[DFT-PBEsol] InAgTe2 in I-42d: volume = 33.0 A^3/atom [measured: volume = 33.02 Å³/atom (diffraction)]
[DFT-r2SCAN] BiTaLi6O8 in Fmm2, -1% uniaxial strain along [010]: volume = 9.7 A^3/atom
[DFT-HSE06] Mg3Cd3S4Se2 in P3m1: volume = 25.2 A^3/atom
[DFT-r2SCAN] TiS in P-6m2: volume = 14.9 A^3/atom [measured: TiS (R-3m): volume = 14.86 Å³/atom (diffraction)]
[DFT-PBEsol] FeZn5Cd in Ama2: volume = 14.9 A^3/atom
[MS-PBEl] ScInCr2O8 in P-3m1: volume = 17.3 A^3/atom
[DFT-r2SCAN] Zn5Au in P21/m, -1.5% biaxial strain in the (010) plane: volume = 14.7 A^3/atom
[SCAN+rVV10] C6H10O3 in P32, at 8 GPa: volume = 6.3 A^3/atom [measured: C6H10O3 (P32) at ambient pressure: volume = 8.81 Å³/atom (180 K, diffraction)]
[PET-OMat-S+D3(BJ) (machine-learned potential)] LiRb2AsF6 in Fm-3m, -3.6% uniaxial strain along [001]: volume = 14.8 A^3/atom
[SevenNet-0 (machine-learned potential)] Bi2ZnTi6 in P-62m: volume = 19.0 A^3/atom
[MACE-MPA-0 (machine-learned potential)] NiGe2 in Cmce: volume = 15.4 A^3/atom
[DFT-PBEsol] Al3GaSbPAs2 in Imm2, Imm2 order with 100% unlike pairs: volume = 23.6 A^3/atom
[PET-OMat-S (machine-learned potential)] CoRu3Sc2 in R-3m, -1% uniaxial strain along [0001]: volume = 15.6 A^3/atom
[DFT-r2SCAN] Pd2AuSn in P4/mmm: volume = 16.9 A^3/atom
[DFT-HSE06] TlKCl4 in I41/a: volume = 32.3 A^3/atom [measured: volume = 30.33 Å³/atom (diffraction)]
[HSE06+D3(BJ)] C12H4I4O2S4 in P-1: volume = 16.6 A^3/atom [measured: volume = 17.76 Å³/atom (300 K, diffraction)]
[PET-OMAD-S+D3(BJ) (machine-learned potential)] In2Ga3Y3N8 in P2/m: volume = 12.1 A^3/atom
[r2SCAN+rVV10] 1T-NbS2: volume = 19.4 A^3/atom
[PET-OMat-S (machine-learned potential)] Ni2MoTaTi2 in P4mm: volume = 14.7 A^3/atom
[EAM (force field)] PdCuAu6 in I4/mmm: volume = 16.1 A^3/atom
[DFT-HSE06] AgAu3Ga4O8 in R-3m: volume = 12.1 A^3/atom
[rVV10] CoMnO2F2 in Cmmm (remark: not the ground state): volume = 10.8 A^3/atom
[PET-OMat-S (machine-learned potential)] Mn2CoSc3 in P4/mmm: volume = 16.6 A^3/atom
[DFT-PBEsol] Cs2LiNF6 in Fm-3m, at 6 GPa: volume = 13.3 A^3/atom